Calculated properties

Within optPBE-vdW, Zn2SnSiBi4 [I-4] is found to have a volume of 34.3 Å³/atom.
In experiments on UAs (Fm-3m), the volume is 23.96 Å³/atom (diffraction). Within GGA-PBEsol, B2 UAs is found to have a volume of 20.5 Å³/atom.
Within PET-OMat-S (machine-learned potential), ordered Si<sub>0.5</sub>Ge<sub>0.5</sub> [P6<sub>3</sub>mc] is found to have a volume of 22.0 Å³/atom.
ordered Zn<sub>4</sub>Al<sub>0.5</sub>Ga<sub>0.5</sub> [C2/m] was studied in r²SCAN+D4, where its volume equals 14.6 Å³/atom.